{"formula": "Mg4LaAg", "sg": "P4/mmm", "xc": "SCAN", "volume per atom [Å3/atom]": 23}
{"formula": "LuCuO2", "sg": "R-3m", "case": "-1% equibiaxial strain in (10-10)", "xc": "HSE", "volume per atom [Å3/atom]": 14}
{"formula": "rhodium", "sg": "P6_3/mmc", "xc": "r2SCAN+rVV10", "volume per atom [Å3/atom]": 14, "measured": "Rh (Fm-3m): volume = 13.75 Å³/atom (diffraction)"}
{"formula": "AgLi2LaP2", "sg": "P-3m1", "case": "+1.5% uniaxial deformation along [0001]", "xc": "GGA-PBEsol", "volume per atom [Å3/atom]": 18}
{"formula": "Mg2Hf5Zr3Zn2", "sg": "Imm2", "xc": "r²SCAN", "volume per atom [Å3/atom]": 21}
{"formula": "Rh2AgZn3", "sg": "P4/mmm", "xc": "GGA-PBEsol", "volume per atom [Å3/atom]": 14}
{"formula": "Zn2LaSi2", "sg": "P4/mmm", "xc": "r²SCAN", "volume per atom [Å3/atom]": 19}
{"formula": "SnSi3", "sg": "P-4m2", "case": "-3% uniaxial deformation along [100]", "xc": "PET-MAD-S 1.6 (machine-learned potential)", "volume per atom [Å3/atom]": 23}
{"formula": "Ag3SO4F", "sg": "P-43m", "xc": "HSE", "volume per atom [Å3/atom]": 14}
{"formula": "WZ indium arsenide", "xc": "GGA-PBEsol", "volume per atom [Å3/atom]": 28, "measured": "InAs (F-43m): volume = 27.79 Å³/atom (diffraction)"}
{"formula": "Zr2Mo3N5", "sg": "P-6m2", "xc": "r²SCAN", "volume per atom [Å3/atom]": 11}
{"formula": "Zr2Ni2Sn", "sg": "Cmmm", "case": "+1.5% equibiaxial strain in (010)", "xc": "rev-vdW-DF2", "volume per atom [Å3/atom]": 18, "measured": "unstrained Zr2Ni2Sn (P4/mbm): volume = 17.05 Å³/atom (diffraction)"}
{"formula": "Rb2Sb2STe2Se", "sg": "P1", "xc": "GGA-PBEsol", "volume per atom [Å3/atom]": 37}
{"formula": "2H-SnS2", "sg": "P-3m1", "xc": "HSE06+D3(BJ)", "volume per atom [Å3/atom]": 22}
{"formula": "MgZnO2", "sg": "P-4m2", "case": "-1% equibiaxial strain in (001)", "xc": "r²SCAN", "volume per atom [Å3/atom]": 12}
{"formula": "Ti2SiGe3", "sg": "Cm", "xc": "GGA-PBEsol", "volume per atom [Å3/atom]": 15}
{"formula": "YScGa", "sg": "P4/nmm", "xc": "HSE", "volume per atom [Å3/atom]": 24}
{"formula": "Ga2Se2Te", "sg": "I41md", "case": "-4.5% biaxial strain in the (110) plane", "xc": "PBEsol+SOC", "volume per atom [Å3/atom]": 27, "measured": "unstrained Ga2Se2Te (I41md): volume = 28.26 Å³/atom (diffraction)"}
{"formula": "Cu2InAlTe4", "sg": "I-4", "xc": "HSE12", "volume per atom [Å3/atom]": 29}
{"formula": "FrPdH2", "sg": "Cmcm", "xc": "HISS", "volume per atom [Å3/atom]": 23}
{"formula": "Hg2SSe", "sg": "P6_3mc", "xc": "r²SCAN", "volume per atom [Å3/atom]": 28}
{"formula": "6H-SiC", "sg": "P63mc", "xc": "GFN1-xTB (tight binding)", "volume per atom [Å3/atom]": 11, "measured": "volume = 10.36 Å³/atom (6-layer polytype, diffraction)"}
{"formula": "W3Cr", "sg": "Cmmm", "xc": "r²SCAN", "volume per atom [Å3/atom]": 15}
{"formula": "PtRh3", "sg": "Cmmm", "xc": "PET-MAD-S 1.6 (machine-learned potential)", "volume per atom [Å3/atom]": 14}